Calculated properties

## CsNi₃PbSn₄ (P3m1)
r2SCAN results
average volume per atom: 26.6 Å3/atom

## Lu₂TiO₅ (C2/m)
r2SCAN results
average volume per atom: 12.3 Å3/atom

## Sc6ZnGa (P-6m2)
r2SCAN results
average volume per atom: 21.1 Å3/atom

## CrMnSi2P4 (Pc)
r2SCAN results
average volume per atom: 19.7 Å3/atom

## Sr₂LuPaO₆ (P2₁/c)
r2SCAN results
average volume per atom: 15.0 Å3/atom

## CsBaPS₄ (Pnma)
r2SCAN+rVV10 results
average volume per atom: 28.4 Å3/atom

## Ti₂ON (I4₁/amd)
r2SCAN results
average volume per atom: 9.6 Å3/atom

## NdDyMg₂ (P4/mmm)
r2SCAN results
average volume per atom: 28.3 Å3/atom

## Ti₅O₈(SO₄)₂ (I222)
HSE06 results
average volume per atom: 17.3 Å3/atom

## LiCoH3 (Pm-3m)
r2SCAN results
average volume per atom: 6.7 Å3/atom

## V₂Al (Immm)
r2SCAN results
average volume per atom: 14.4 Å3/atom

## Na₂SO₄ (I4̄2m)
HSE06 results
average volume per atom: 16.2 Å3/atom
experiment: Na2SO4 (Cmcm): volume 12.57 Å³/atom (diffraction)

## CaFeF4 (I4/mcm)
r2SCAN+U results
average volume per atom: 12.7 Å3/atom

## Sr₂CuO₃ (Immm)
r2SCAN+rVV10 results
average volume per atom: 14.3 Å3/atom
experiment: volume 14.54 Å³/atom (diffraction)

## YMgAg (P-62m)
PBE results
average volume per atom: 23.7 Å3/atom
experiment: volume 23.37 Å³/atom (diffraction)

## BaPbO2 (Fdd2)
rev-vdW-DF2 results
average volume per atom: 19.9 Å3/atom